Simulation summary

Task: estimate the r2SCAN result for Ni2Mn3O8 (space group C2/m).
Answer: largest local moment 2.47 μB, μ0M 0.46 T and energetic preference for ferromagnetism over the lowest-lying alternative ordering -91 meV per magnetic atom

Q: What does r2SCAN give for CaMnTiN3 (space group Pmmn, orthorhombic)?
A: The largest local moment is 2.82 μB, the μ0M is 0.00 T and the energetic preference for ferromagnetism over the lowest-lying alternative ordering is -246 meV per magnetic atom.

Q: What does r2SCAN give for SrFe6Sb (space group P-1) (remark: the magnetic order is undecided)?
A: The largest local moment is 2.90 μB, the absolute value of the spin polarization at EF is 65 % and the energetic preference for ferromagnetism over the lowest-lying alternative ordering is 0.0 meV per magnetic atom.

Q: What does r2SCAN+U give for distrontium cuprate (space group Immm, orthorhombic)?
A: The largest local moment is 0.53 μB, the μ0M is 0.00 T and the energetic preference for ferromagnetism over the lowest-lying alternative ordering is -175 meV per magnetic atom.
When it is measured, the ordered moment is 0.06 μB (orthorhombic chain cuprate, single crystal, for Cu, muon spin rotation and neutron diffraction).

Q: What does r2SCAN give for Mn3NbO6 (space group C2/c, monoclinic)?
A: The largest local moment is 3.95 μB, the μ0M is 0.00 T, the absolute value of the spin polarization at EF is 0.00 % and the energetic preference for ferromagnetism over the lowest-lying alternative ordering is -14.5 meV per magnetic atom.

Task: estimate the r2SCAN result for NaSr8Ta3O15 (space group P6_3/m, hexagonal) (remark: the magnetic order is undecided).
Answer: largest local moment 0.03 μB and μ0M 0.05 T

Q: What does r2SCAN give for manganese(II) oxide (space group C2/c, monoclinic)?
A: The largest local moment is 4.01 μB and the μ0M is 0.00 T.
When MnO (Fm-3m) is measured, the ordered moment is 4.79 μB (for Mn).

Task: estimate the r2SCAN+rVV10 result for Nb2MoO6 (space group C2) (remark: the magnetic order is undecided).
Answer: largest local moment 1.12 μB, μ0M 0.15 T and absolute value of the spin polarization at EF 99 %

Q: What does r2SCAN+rVV10 give for Cu2Mo2O5 (space group Pmma, orthorhombic)?
A: The largest local moment is 0.20 μB, the μ0M is 0.00 T, the absolute value of the spin polarization at EF is 0.00 % and the energetic preference for ferromagnetism over the lowest-lying alternative ordering is -13 meV per magnetic atom.

Q: What does r2SCAN give for TiNi (space group Cc) (remark: the magnetic order is undecided)?
A: The largest local moment is 0.57 μB, the μ0M is 0.00 T, the absolute value of the spin polarization at EF is 0.00 % and the energetic preference for ferromagnetism over the lowest-lying alternative ordering is -2 meV per magnetic atom.

Q: What does r2SCAN give for ZnScN (space group P63/mmc) (remark: the magnetic order is undecided)?
A: The largest local moment is 0.09 μB, the μ0M is 0.02 T, the absolute value of the spin polarization at EF is 78 % and the energetic preference for ferromagnetism over the lowest-lying alternative ordering is 3 meV per magnetic atom.

Q: What does r2SCAN give for FePt2Cu (space group P4/mmm, tetragonal)?
A: The largest local moment is 3.50 μB, the μ0M is 0.00 T, the absolute value of the spin polarization at EF is 0.00 % and the energetic preference for ferromagnetism over the lowest-lying alternative ordering is -142 meV per magnetic atom.

Task: estimate the r2SCAN result for NiNbO4 (space group C2/m) (remark: the magnetic order is undecided).
Answer: largest local moment 0.95 μB, μ0M 0.16 T, absolute value of the spin polarization at EF 100 % and energetic preference for ferromagnetism over the lowest-lying alternative ordering 3 meV per magnetic atom

Q: What does r2SCAN give for WFe3Co8Ga4 (space group P4/mmm, tetragonal) (remark: the magnetic order is undecided)?
A: The largest local moment is 3.18 μB, the μ0M is 1.15 T, the absolute value of the spin polarization at EF is 37 % and the energetic preference for ferromagnetism over the lowest-lying alternative ordering is 1 meV per magnetic atom.

Task: estimate the HSE06 result for Na4Ni5O10 (space group P-1).
Answer: largest local moment 1.69 μB, μ0M 0.00 T and energetic preference for ferromagnetism over the lowest-lying alternative ordering -3 meV per magnetic atom

Task: estimate the r2SCAN result for BaIr2O6 (space group P4/m, tetragonal).
Answer: largest local moment 0.44 μB, μ0M 0.00 T, absolute value of the spin polarization at EF 0.00 % and energetic preference for ferromagnetism over the lowest-lying alternative ordering -10 meV per magnetic atom